LAK run on Ta2CoIrGe2 in Pmc21 finished: density of states within about 0.4 eV of the Fermi level = 0.349 states/eV per atom
r2SCAN+SOC run on UNiO4 in Imma, neutral U vacancy, 24-atom cell (remark: doubtful: the moment doesn't fit the electron count, so bands are partly filled on this k-mesh) finished: theoretical gap between filled and empty levels = 0.000 eV
PBEsol run on TaNb3O8 in Immm finished: formation energy = -2.6 eV per atom
N12 run on rosiaite-type manganese antimonate finished: net magnetic moment = 0.6 μB per atom [observed: saturation moment per atom = 0.5444 μB (powder, in a saturating field, 2.4 K, pulsed-field magnetisation up to 25 T)]
LDA run on HgZn2STe2 in P3m1, neutral Hg vacancy, 24 atoms per supercell, pure elements as reference (remark: doubtful) finished: formation energy = 0.4 eV
r²SCAN run on scandium tantalate in P21 finished: theoretical band gap = 3.6 eV
HSE06 run on ScGe2TaO8 in I-4, W substituting for Ta, 1 in 4 finished: lattice constant a = 4.791 Å, lattice constant c = 10.34 Å, mean distance from the doped site to its 8 nearest neighbours = 2.091 Å, change in volume per atom = -0.478 %
r²SCAN run on Mg6In8Ga in R-3 finished: density of states within about 0.4 eV of the Fermi level = 0.367 states/eV per atom
HSE06 run on Ca3Al2O6 in I4/mmm, P substituting for O (next to 1 Al), 1 in 30 finished: net spin moment of the cell = 1 μB, largest spin moment on one atom = 0.419 μB
r2SCAN+SOC run on (110)-oriented B2 LuCd surface, film 12.8 angstroms in thickness finished: density of states within about 0.2 eV of the Fermi level = 0.747 states/eV per atom
BEEF-vdW run on BaSrRh6Zn4 in P6/mmm finished: formation energy = -0.4 eV per atom
PBEsol run on BaRuSbO6 in P312, neutral O vacancy, supercell size: 27 atoms finished: density of states within about 0.4 eV of the Fermi level = 0.269 states/eV per atom, spin polarisation near the Fermi level = -44.93 %, net spin moment of the cell = 7.004 μB, largest spin moment on one atom = 1.762 μB
r2SCAN+rVV10 run on Hf2PdAl3 in P63/mmc, Sn-on-Al substitution, 1 in every 18 substituted finished: density of states within about 0.4 eV of the Fermi level = 0.719 states/eV per atom
r2SCAN+rVV10 run on InGeTe3 in P-31m (remark: doubtful) finished: hole mass (harmonic mean over directions) = 0.287 m_e
r²SCAN run on Hf3Au2Al in Fd-3m, Ag-on-Au substitution, 1 in every 8 substituted finished: theoretical gap between filled and empty levels = 0.000 eV
HSE06 run on YScCu, (110) slab, film thickness ~12 Å, plane indexed on the ordered lattice finished: theoretical band gap = 0.0 eV